[GGA-PBEsol] B2 MgAg in Pm-3m: volume = 17.7 Å³/atom; vs lab value: volume 18.16 Å³/atom (diffraction)
[MACE-MPA-0 (machine-learned potential)] cubic Cr3Ge in Pm-3m: volume = 12.3 Å³/atom
[SevenNet-0 (machine-learned potential)] trigonal Ti4Cr2CN in P-3m1: volume = 12.5 Å³/atom
[GGA-PBE] trigonal CoNiSi in P3m1: volume = 10.9 Å³/atom
[rSCAN] WC-type tantalum arsenide: volume = 17.3 Å³/atom
[MACE-MPA-0 (machine-learned potential)] trigonal ordered Ga0.75Al0.25P in P3m1, uniaxial [0001] strain of -1%: volume = 20.8 Å³/atom
[PBE+D3(BJ)] tetragonal KSb2NbO6 in P4mm: volume = 15.8 Å³/atom
[PET-OMat-S (machine-learned potential)] orthorhombic Mn3Co3Ge2 in Amm2: volume = 12.0 Å³/atom
[PBE+D3] trigonal In2NAs in P3m1, (0001) plane strained biaxially by +0.5%: volume = 22.2 Å³/atom
[GGA-PBE] rhombohedral Pd3Cu3Ge2 in R-3m, P = 4 GPa: volume = 13.8 Å³/atom
[GGA-PBE] CuAu3 in Pm-3m: volume = 16.8 Å³/atom; vs lab value: volume 15.58 Å³/atom (diffraction)
[r²SCAN] cubic ordered AlAs0.25P0.75 in P-43m: volume = 21.1 Å³/atom
[PET-OMAD-S (machine-learned potential)] CsCl-type cesium iodide in Pm-3m: volume = 45.6 Å³/atom; vs lab value: volume 47.62 Å³/atom (diffraction)
[EAM (force field)] Co3Ni4Cu in P2/m: volume = 11.1 Å³/atom
[r²SCAN] monoclinic Y3In2Al2GaN8 in Cm, uniaxial [100] strain of -2.4%: volume = 11.9 Å³/atom
[rVV10] trigonal Ge2Ga2Te5 in P-3m1, (0001) plane strained biaxially by -2.4%: volume = 27.9 Å³/atom